Calculations on BeCdSSe (space group No. 160) with MS2 yield an average volume per atom of 20.9 A^3/atom. With DFT (PBEsol), we obtain for B3 OZn ((001) biaxial strain, ε = +0.75%) an average volume per atom of 11.9 A^3/atom. As measured, unstrained OZn (P63mc) has a volume of 11.90 Å³/atom (293 K, diffraction).